Simulation summary

* Ag2CdGeSe2Te2 in C2: DFT-r2SCAN V/N 29.2 Å^3/atom
* Ta2NbAu in P4/mmm: DFT-HSE06 V/N 17.7 Å^3/atom
* rhombohedral MoB2, at p = 10 GPa: DFT-HSE06 V/N 8.7 Å^3/atom [expt.: MoB2 (P6/mmm) at ambient pressure: volume = 8.36 Å³/atom (diffraction)]
* Al7P6As in R3m: DFT-PBEsol V/N 20.8 Å^3/atom
* NaAgF6 in R-3, +2% uniaxial deformation along [1-100]: DFT-PBEsol (remark: doubtful: two programs disagree under PBEsol) V/N 14.7 Å^3/atom
* Ag4SiGeTe6 in Cm: HSE12+SOC V/N 31.1 Å^3/atom
* InAl2BN4 in P-42m, +1% biaxial strain in the (001) plane: PBEsol+D3(BJ) V/N 10.2 Å^3/atom
* K2PdS2 in Cmc21: DFT-r2SCAN V/N 24.9 Å^3/atom
* Zn2TaN3 in Cmc21: rev-vdW-DF2 V/N 12.8 Å^3/atom
* CsRbAlInO4 in P2/m: DFT-r2SCAN V/N 14.8 Å^3/atom
* Nb4MoWC2N4 in Cm: DFT-HSE06 V/N 10.6 Å^3/atom
* Mg2Nb2Zr in I4/mmm: vdW-DF3-opt1 V/N 19.6 Å^3/atom
* HgPtCl6 in C2/m: vdW-DF V/N 27.0 Å^3/atom
* Rb4LiH5 in R-3m: BLYP V/N 24.5 Å^3/atom
* Sc3Rh2Pt in P4/mmm: DFT-PBEsol V/N 16.6 Å^3/atom
* Pb3As4 in P-43m: PET-OMAD-S (machine-learned potential) V/N 27.7 Å^3/atom
* Ag5BrI4 in I4/mmm, (110) biaxial strain, ε = +1%: r²SCAN+D4 V/N 27.7 Å^3/atom
* Zr4CN3 in R-3m: vdW-DF3-opt1 V/N 12.2 Å^3/atom
* zinc-blende SrO: mBEEF V/N 22.1 Å^3/atom [expt.: SrO (Fm-3m): volume = 14.99 Å³/atom (diffraction)]
* A15 Mo3Sn in Pm-3n, +1.6% biaxial strain in the (110) plane: DFT-r2SCAN V/N 16.8 Å^3/atom
* NbV3Ni8 in Immm, +1% biaxial strain in the (001) plane: r²SCAN+SOC V/N 11.9 Å^3/atom
* ZnBiI in Cmcm, -1.6% uniaxial deformation along [001]: r²SCAN+D3(BJ)-ATM V/N 35.9 Å^3/atom
* Cu2ZnGeTe2Se2 in P1: PET-MAD-S 1.6 (machine-learned potential) V/N 24.4 Å^3/atom
* Be3CdSe4 in P-43m: PET-OMat-S+D3(BJ) (machine-learned potential) V/N 19.4 Å^3/atom